L12 Ag₃Mg / PBEsol / cell volume per atom: 17.0 Å3/atom [observed: volume 17.34 Å³/atom (diffraction)]
SnPtS₂Te₂ in #156 / r²SCAN+D3(BJ) / cell volume per atom: 25.3 Å3/atom